{"formula": "Ta-Mo-Co compound TaMoCo6", "sg": "P4/mmm", "xc": "PET-OMat-S (machine-learned potential)", "lowest optical phonon at the zone centre (negative if imaginary) [cm⁻¹]": 127.9}
{"formula": "nickel aluminum bismuth antimonide (Ni6Al2BiSb)", "sg": "Pmm2", "xc": "MACE-MPA-0 (machine-learned potential)", "lowest optical phonon at the zone centre (negative if imaginary) [cm⁻¹]": 33.86}
{"formula": "trigonal K3NaSe2O8", "xc": "r²SCAN", "energy of formation [eV/atom]": -1.54}
{"formula": "V2NbCN2", "sg": "Immm", "xc": "PBEsol", "energy of formation [eV/atom]": -0.97}
{"formula": "platinum nickel silicide (PtNiSi2)", "sg": "Pmc21", "xc": "PBEsol", "density of states within about 0.4 eV of the Fermi level [states/eV per atom]": 0.264}
{"formula": "rubidium lead cadmium bromide (Rb2PbCdBr6)", "sg": "P4/mmm", "case": "at 1.5 gigapascals", "xc": "HSE06", "calculated band gap [eV]": 1.23}
{"formula": "SiGa", "sg": "Fm-3m", "xc": "PBEsol", "volume [Å³/atom]": 17.3}
{"formula": "Ru-Co compound RuCo2", "sg": "P-3m1", "xc": "PBE", "remark": "not the ground state", "net moment [μB/atom]": 0.99}
{"formula": "cesium erbium selenide (CsErSe4)", "sg": "P4/nbm", "case": "-0.8% [001] uniaxial strain", "xc": "PBEsol", "remark": "not the ground state", "lattice constant a [Å]": 6.143, "lattice constant c [Å]": 8.917, "density [g/cm³]": 6.081, "mean distance to the nearest neighbour [Å]": 2.695, "shortest distance from Er to its first shell of neighbours [Å]": 2.937, "longest distance from Er to its first shell of neighbours [Å]": 2.937}
{"formula": "monoclinic K2SnCl6", "case": "+1.6% biaxial strain parallel to (010)", "xc": "TASK", "calculated band gap [eV]": 4.13}
{"formula": "W2S3Te", "sg": "P3m1", "case": "-2.4% [1-100] uniaxial strain", "xc": "SevenNet-l3i5+D3(BJ) (machine-learned potential)", "energy relative to the unstrained cell [meV/atom]": 4.052, "uniaxial stress, positive in tension [GPa]": -2.830}
{"formula": "TaAu7", "sg": "Im-3m", "xc": "PBE", "density [g/cm³]": 18.04, "mean distance to the nearest neighbour [Å]": 2.857, "lattice constant a [Å]": 6.597, "mean distance from the Ta site to its 8 nearest neighbours [Å]": 2.857}
{"formula": "PbSi5C4Ge2", "sg": "P3m1", "xc": "SevenNet-0 (machine-learned potential)", "remark": "without LO-TO splitting", "top optical phonon [cm-1]": 830}
{"formula": "Fe-Co-Ni compound FeCoNi2", "sg": "Pmmm", "xc": "PBEsol", "volume [Å³/atom]": 10.6}
{"formula": "C15 CaAl2", "xc": "PBEsol", "shear modulus (Hill average) [GPa]": 45.01, "Young's modulus (Hill average) [GPa]": 107.8, "elastic constant C11 [GPa]": 118.0, "elastic constant C12 [GPa]": 29.88, "elastic constant C44 [GPa]": 45.64, "Poisson's ratio (Hill average)": 0.197, "observed": "Young's modulus 85.5 GPa (nanoindentation), C11 97 GPa"}
{"formula": "B2NP", "sg": "R3m", "xc": "r²SCAN", "mean electron mass [m_e]": 0.40}